crystal	space group	theory	result	observed
Al3Li2Cs2Cl13	P1	r2SCAN+rVV10	E_hull (compound itself excluded from the hull) 33 meV/atom	-
ZrCrScO5	Cmc2_1	DFT-PBE	magnetization M 0.4 Bohr magnetons per atom	-
Be2CuHf4	Cmmm	DFT-r2SCAN	heat of formation 0.0 eV/atom	-
CsPbI3	Cmcm	the RPA on the volume (on PBEsol's orbitals)	volume in the random-phase approximation 44.78 Å³/atom	CsPbI3 (Pnma): volume 44.51 Å³/atom (295 K, diffraction)